Computed values

When ThPt3 (space group Pm-3m) is calculated with SevenNet-0 (machine-learned potential), the lowest zone-center optical phonon frequency (negative if imaginary) is 53.67 1/cm. We ran PBEsol+D3(BJ) on cubic LiAg2Cd (space group Fm-3m, no. 225) (remark: doubtful: it includes the strain energy of another functional's geometry) and found that its formation enthalpy is -0.1 eV per atom. When trigonal Zr4Nb2C3N3 (space group P-3m1, no. 164) (+2.4% uniaxial deformation along [11-20]) is calculated with PET-OMat-S (machine-learned potential), the volume per atom is 12 Å^3/atom. When rhombohedral Zn2TiSnO6 (space group R3, no. 146) (using the Cd2TiSnO6 cell parameters) is calculated with PBE, the electron effective mass is 0.33 m_e. Measurements on SbSI (Pnma) find a volume of 29.73 Å³/atom (diffraction). We ran PET-OMAD-S+D3(BJ) (machine-learned potential) on orthorhombic SbSI (antimony sulphoiodide) (space group Pnma, no. 62) and found that its volume per atom is 26 Å^3/atom. When tetragonal HfZr3O8 (space group P-4m2, no. 115) (biaxially strained by -1.5% in the (001) plane) is calculated with SevenNet-0 (machine-learned potential), the volume per atom is 11 Å^3/atom. We ran r²SCAN on rhombohedral AgSbTi2O6 (space group R3, no. 146) and found that its electron effective mass is 1.40 m_e. When tetragonal Ba2YTi3O8 (space group P4/mmm, no. 123) is calculated with PBEsol (remark: doubtful: it includes the strain energy of another functional's geometry), the formation enthalpy is -3.1 eV per atom.